Computed values

When MgBeSn2P2As2 in P1 (+1% biaxial strain in the (001) plane) is calculated with PET-OMat-S (machine-learned potential) (remark: without LO-TO splitting), the top zone-centre optical mode is 511 cm^-1.
When Ta2ZrN3 in P63/mmc (using the Ta2NbN3 cell parameters) is calculated with r2SCAN, the phonon-limited in-plane resistivity ρ_ab at 300 K is 19.39 uOhm cm, the ρ_ph(300 K) along c is 57.03 uOhm cm, the total EPC strength λ is 0.631 and the electron mean free path at 300 K is 6.331 nm.
When ordered Ge0.2Si0.8C in P3m1 is calculated with PBEsol (remark: doubtful), the κ_L,c(300 K) is 112.8 W/(m K).
We ran r2SCAN+SOC on H-phase Ti2AlC and found that its formation energy is -0.83 eV atom⁻¹.
When TiMnAu4 in C2/m is calculated with SevenNet-l3i5 (machine-learned potential), the atomic volume is 17.3 Å^3/atom.
When Hf4AgN2S in P-6m2 is calculated with r2SCAN, the density is 12.07 g/cc, the mean distance to the closest neighbouring atom is 2.382 Å, the cell parameter a is 3.270 Å, the lattice parameter c is 13.10 Å and the average nearest-neighbor distance at the 6-coordinate Ag site is 2.970 Å.
We ran rVV10 on H2InCl5 in P1 and found that its lowest zone-centre optic mode frequency (negative when imaginary) is 50.95 cm^-1.
When ordered Cd0.5Hg0.5S0.25Se0.5Te0.25 in Amm2 is calculated with r2SCAN, the G_Hill is 14.19 GPa, the Hill-averaged Young's modulus is 38.80 GPa, the VRH Poisson's ratio is 0.367, the polycrystalline longitudinal sound velocity is 3.203 km s⁻¹, the aggregate shear-wave velocity V_S is 1.469 km s⁻¹ and the elastic Debye temperature θ_D is 159.0 K.
When ordered RuGa0.5Al0.5 in Fm-3m is calculated with HSE06, the electronic DOS in a window of about ±0.2 eV centered on the Fermi energy is 0.643 states/eV per atom and the mean Fermi velocity ⟨v_F⟩ is 6.238 10⁵ m/s.
When TaPd2Zn in P4/mmm is calculated with r2SCAN (remark: doubtful), the mean Fermi velocity ⟨v_F⟩ is 5.775 10⁵ m/s.
We ran optB88-vdW on hcp Ir and found that its lowest zone-centre optic mode frequency (negative when imaginary) is 106.5 cm^-1.
When GaBr2I in C2/m is calculated with r2SCAN+rVV10 (remark: doubtful), the m_h* (harmonic average over directions) is 2.352 m₀.
When L12 TiPd3 (biaxially strained by +0.75% in the (111) plane) is calculated with HISS (remark: without LO-TO splitting), the top zone-centre optical mode is 223 cm^-1.
We ran HSE06 on KAu2PSe4 in I222 and found that its calculated E_g^dir is 2.123 eV.
We ran MACE-MPA-0 (machine-learned potential) on Na2TlInBr4 in P2/m (-3% uniaxial strain parallel to [100]) and found that its lowest zone-centre optic mode frequency (negative when imaginary) is 24.68 cm^-1.
We ran r2SCAN on D03 Fe3Si (-2.4% uniaxial strain parallel to [001]) and found that its electronic DOS in a window of about ±0.2 eV centered on the Fermi energy is 0.732 states/eV per atom, its mean Fermi velocity ⟨v_F⟩ is 4.021 10⁵ m/s, its DOS spin polarization near E_F is -43.88 %, its maximum site-projected spin moment is 2.660 Bohr magnetons, its energy relative to the unstrained structure is 0.881 meV atom⁻¹ and its uniaxial stress (tension positive) is -0.970 GPa. Experiment gives unstrained Fe3Si (DO3 ordered, Fm-3m) an ordered moment of 1.35 μB (for Fe, polarized neutron diffraction).
When ZrSe3 in P21/m (+1% uniaxial strain parallel to [010]) is calculated with r2SCAN+D3(BJ), the atomic volume is 24.1 Å^3/atom. In the lab, unstrained ZrSe3 (P21/m) shows a volume of 23.89 Å³/atom (diffraction).
When PbZn3S4 in P-43m is calculated with optB88-vdW, the formation energy is -0.77 eV atom⁻¹.
When ilmenite-type CaSnO3 (-3% uniaxial strain parallel to [11-20]) is calculated with r2SCAN, the atomic volume is 13.3 Å^3/atom. When unstrained CaSnO3 (R-3) is measured, the volume is 13.29 Å³/atom (diffraction).
When KNaHfF6 in P312 is calculated with PBEsol, the G_Hill is 10.39 GPa, the Hill-averaged Young's modulus is 26.82 GPa, the c11 is 44.54 GPa, the c12 is 22.59 GPa and the c13 is 13.74 GPa.
When LiFeHf2O6 in R3 is calculated with r2SCAN (remark: doubtful: two programs disagree under PBEsol), the formation energy is -2.92 eV atom⁻¹.
We ran HSE06 on MgPb3SeSTe2 in Pm and found that its calculated VBM–CBM gap is 1.49 eV.
When LaAl3 in R-3m is calculated with PBEsol, the ρ(300 K) is 58.5 uOhm cm.
When PtRhCu10 in C2/m is calculated with LDA, the atomic volume is 11.5 Å^3/atom.